First-principles data

MgZn2O3 (space group Cm, No. 8)
functional: DFT-PBE
calculated maximum gap around the Fermi energy: 1.651 eV
calculated energy gap between occupied and unoccupied states: 1.651 eV
experiment: MgZn2O3 (alloy, P63mc): band gap = 3.99 eV (film, optical transmission)

cobalt disilicide (CoSi2) (space group R-3m, No. 166), Au_Co defect, biaxial ε_∥ = -1% on (111), doping level 1/8
functional: SCAN
remark: doubtful: it includes the strain energy of another functional's geometry
substitution energy E_sub: 1.49 eV

CuAlSiSe4 (space group C2), Ag substituting for Cu, 1 in 6
functional: AM05
remark: doubtful: it includes the strain energy of another functional's geometry
substitution energy E_sub: 0.30 eV

lautite (CuAsS), (010) surface plane, 7.5 Å thick film
functional: DFT (r2SCAN)
mean nearest-neighbour distance: 2.237 angstrom
film thickness (nucleus to nucleus): 5.943 angstrom
minimum nearest-neighbour distance: 2.209 angstrom

antifluorite magnesium silicide, P_Si defect, on 1 of 8 sublattice sites
functional: DFT (r2SCAN)
lattice parameter along the a axis: 6.307 angstrom
average distance from the dopant site to its 8 nearest neighbors: 2.777 angstrom
atomic volume change ΔΩ/Ω_0: -1.000 %

Ba2SrTi3O9 (space group Pm, No. 6), neutral Vac_O defect (site 1 of 9), 30-atom simulation cell
functional: DFT-PBEsol
remark: doubtful
total magnetization of the cell: 0.000 μB

MoReS4 (space group Cm, No. 8)
functional: PBE+D3(BJ)
heat of formation: -0.71 eV atom⁻¹

Cd4ZnS2Se3 (space group Imm2, No. 44)
functional: optB88-vdW
CBM effective mass: 0.08 m₀

VCoSi(010) slab (space group Pnma, No. 62), 7.0 Å thick film
functional: DFT-PBEsol
mean nearest-neighbour distance: 2.280 angstrom
film thickness (nucleus to nucleus): 5.737 angstrom
minimum nearest-neighbour distance: 2.198 angstrom

InAlO3 (space group P63/mmc), neutral O vacancy (3-fold site), 30-atom cell, from the pure elements
functional: PBEsol+D3(BJ)
remark: doubtful: it includes the strain energy of another functional's geometry
formation energy E_f: 6.52 eV

copper(I) iodide (CuI) (space group P3m1, No. 156), ultrathin sheet, 2 layers thick
functional: PBE+D3(BJ)+SOC
direction-averaged hole mass m_h (harmonic mean): 0.415 m₀

MoWSi4 (space group Cmmm), (010) surface, 11.7 Å film
functional: DFT-PBEsol
mean nearest-neighbour distance: 2.549 angstrom
film thickness (nucleus to nucleus): 10.25 angstrom
minimum nearest-neighbour distance: 2.507 angstrom

6R-calcium disilicide(11-20) slab (space group R-3m, No. 166), 9.7 Å thick film
functional: PBE+D3
electronic DOS in a window of about ±0.2 eV centered on the Fermi energy: 0.338 states/eV per atom

SrTiNi2Sb2(11-20) slab (space group R3m, No. 160), 6.5 Å thick film
functional: DFT (LDA)
EA: 3.57 eV

rock-salt ZrN (space group Fm-3m), O substituting for N, 1 in 16
functional: DFT-PBEsol
electronic DOS in a window of about ±0.4 eV centered on the Fermi energy: 0.320 states/eV per atom

GeSn3 (space group P2/m), Ga substituting for Sn (next to 1 Ge and 3 Sn), 8.33% Ga
functional: DFT (LDA)
lattice parameter along the a axis: 7.589 angstrom
cell length b: 4.378 angstrom
lattice constant c: 7.650 angstrom
average distance from the dopant site to its 4 nearest neighbors: 2.572 angstrom
atomic volume change ΔΩ/Ω_0: -3.106 %

CuIn5Se8 (space group I-4m2, No. 119), Cd_In defect (6-fold site), on 1 of 10 sublattice sites
functional: DFT (r2SCAN)
lattice parameter along the a axis: 7.956 angstrom
lattice constant c: 11.28 angstrom
average distance from the dopant site to its 6 nearest neighbors: 2.785 angstrom
atomic volume change ΔΩ/Ω_0: -0.126 %

TaV (space group Pm-3m)
functional: DFT (r2SCAN)
calculated energy band gap: 0.00 eV

CsKAgBiI2Br4 (space group I-4m2)
functional: DFT-PBEsol
heat of formation: -1.13 eV atom⁻¹

half-Heusler TiPtGe (space group F-43m), neutral Ge vacancy, 24-atom cell, from the pure elements
functional: LAK
remark: doubtful: it includes the strain energy of another functional's geometry
formation energy E_f: 3.60 eV

ScGaAlN3 (space group I4mm), (110) surface, 6.5 Å film
functional: DFT-PBEsol
E_surf: 1.07 J/m²

TiSnSSe3 (space group Pm, No. 6), ultrathin sheet, 3 layers thick
functional: PBE+D3(BJ)
electronic DOS in a window of about ±0.2 eV centered on the Fermi energy: 0.224 states/eV per atom

ZrTi3O8 (space group I-42m)
functional: DFT-PBEsol
average ε_∞: 7.180
orientationally averaged refractive index in the long-wavelength limit: 2.679
birefringence n_∥ − n_⊥ relative to the optic axis: -0.346

Li2GeO3 (space group Cmc21), (100) surface, 9.6 Å film
functional: rigid-ion Morse (force field)
E_surf: 0.73 J/m²